Simulation summary

Compound  Symmetry  Case  Functional  Remark  Result  lab value
rhombohedral scandium indium gallium nitride Sc2InGaN4  #160  mercury dopant on an indium site, site fraction 1/4  B3PW91  -  calculated widest gap near the Fermi level 1.275 eV; calculated gap between filled and empty levels 0.000 eV; net spin moment of the cell 1 μB; largest spin moment on one atom 0.153 μB  -
FeAsTe  P21/c  -  HSE06  -  volume 17.6 Å³/atom  -
rhombohedral SrZnC2O6  #148  -  GW (G0W0@PBEsol)  -  calculated widest gap near the Fermi level 6.791 eV; calculated gap between filled and empty levels 6.791 eV  -
orthorhombic ordered CdSe0.6Te0.4  #44  -  TPSS  -  hole mass (harmonic mean over directions) 0.188 m_e  -
orthorhombic Sr4FeSbO8  #65  arsenic dopant on an oxygen site (next to 1 Fe), site fraction 1/16  r²SCAN  not the ground state  calculated widest gap near the Fermi level 0.856 eV; calculated gap between filled and empty levels 0.856 eV  -
orthorhombic rhodium silicide Rh2Si  #62  (001) facet, 11.1 Å thick layer  PBEsol  -  surface energy 2.47 J/m2  -
rhombohedral Ba-Sr-Ir-Ga compound BaSrIrGa  #160  (11-20) facet, 8.7 Å thick layer  HSE06  doubtful: it includes the strain energy of another functional's geometry  surface energy 0.54 J/m2  -
tetragonal Mg-La-Zn compound Mg2LaZn4  #139  -  SevenNet-l3i5 (machine-learned potential)  -  volume 19.9 Å³/atom  -
tetragonal ordered Ta0.8Nb0.2W  #123  -  r²SCAN  -  density of states within about 0.4 eV of the Fermi level 0.734 states/eV per atom  -
Ta4AlGe  I422  Bi substituting for Ge, 1 in 4  r²SCAN  -  density of states within about 0.4 eV of the Fermi level 0.581 states/eV per atom  -
tetragonal hafnium telluride Hf5Te4  #87  molybdenum dopant on a hafnium site (12-fold site), site fraction 1/15  r²SCAN  -  substitution energy 0.49 eV  -
TiVRuSn  F-43m  (110) surface, 11.1 Å film  PBEsol  -  surface energy 2.02 J/m2  -
orthorhombic Ca-Zn-Cu-Al compound Ca2Zn2CuAl  #63  -  HSE06  -  density of states within about 0.4 eV of the Fermi level 0.380 states/eV per atom  -
orthorhombic ordered Hf0.75Zr1.25O  #44  -  r2SCAN+D3(BJ)-ATM  -  formation energy -1.91 eV/atom  -
tetragonal cesium copper fluoride CsCuF3  #140  (100) facet, 12.9 Å thick layer  r²SCAN  -  calculated band gap 0.00 eV  -
orthorhombic calcium aluminum oxide Ca2Al2O5  #46  -  HSE06  -  lattice constant a 14.38 Å; lattice constant b 5.414 Å; lattice constant c 5.235 Å; density 3.490 g/cm³; mean distance to the nearest neighbour 1.924 Å; mean distance from Ca to its 7 nearest neighbours 2.425 Å  a = 14.469 Å (powder, Rietveld refinement, on the paper's own axes), density 3480 kg/m³, or 3.48 g/cm³ (orthorhombic, prepared at 2500 MPa, X-ray density)
rhombohedral TaWS2Se2  #160  -  r2SCAN+rVV10  -  lattice constant a 3.314 Å; lattice constant c 37.89 Å  -
rhombohedral yttrium indium zirconium telluride Y3In3ZrTe8  #166  neutral tellurium-on-yttrium antisite, 30-atom supercell, elemental reference states  MACE-MPA-0 (machine-learned potential)  -  formation energy 4.23 eV  -
tetragonal ZnGeN2  #122  neutral nitrogen monovacancy, 32-atom supercell, elemental reference states  MACE-MPA-0 (machine-learned potential)  -  formation energy 2.04 eV  -
orthorhombic ZnIn2SiN4  #42  -  r²SCAN  -  volume 12.8 Å³/atom  -
Rh8In  I4/mmm  (100) surface, 8.1 Å film  PBEsol  -  density of states within about 0.2 eV of the Fermi level 1.778 states/eV per atom  -
trigonal lutetium tin chloride Lu2SnCl2  #164  ultrathin sheet, 2-layer-thick film  optB88-vdW  -  cleavage energy 0.35 J/m2  -
orthorhombic cesium gold antimonide Cs2AuSb  #63  arsenic dopant on an antimony site, site fraction 1/8  HSE06  doubtful: it includes the strain energy of another functional's geometry  substitution energy 0.13 eV  -
cubic Hf-Ir-Sn compound HfIrSn  #216  -  PET-OMat-S (machine-learned potential)  -  bulk modulus 137 GPa  -
orthorhombic Ni-Ti compound NiTi  #62  (100) facet, 10.2 Å thick layer  OFR2  doubtful: it includes the strain energy of another functional's geometry  surface energy 2.33 J/m2  -
tetragonal yttrium nickel aluminum silicide Y2NiAl4Si2  #139  neutral yttrium monovacancy, calculated in a cell of 36 atoms  r²SCAN  -  density of states within about 0.4 eV of the Fermi level 0.306 states/eV per atom  -
monoclinic Ti5Mo3C2N2  #5  neutral nitrogen monovacancy, calculated in a cell of 36 atoms  HSE06  -  density of states within about 0.4 eV of the Fermi level 0.448 states/eV per atom  -
trigonal scandium indium aluminum nitride ScInAlN3  #156  -  HSEsol  -  calculated widest gap near the Fermi level 1.971 eV; calculated gap between filled and empty levels 1.971 eV  -
monoclinic Ga6Al4P8SbAs  #6  -  mBEEF  -  hole mass (harmonic mean over directions) 0.246 m_e  -
B4PAsSb2  R3m  (11-20) surface, 5.2 Å film  LDA  doubtful: it includes the strain energy of another functional's geometry  surface energy 1.51 J/m2  -
monoclinic Tl2HSBr  #11  (100) facet, 12.0 Å thick layer  HSEsol  -  calculated band gap 2.66 eV  -
Ta6CrRu  I4/mmm  (100) surface, 6.7 Å film  r²SCAN  -  mean distance to the nearest neighbour 2.687 Å; distance between the film's outermost nuclei 4.512 Å; shortest distance between two atoms 2.595 Å  -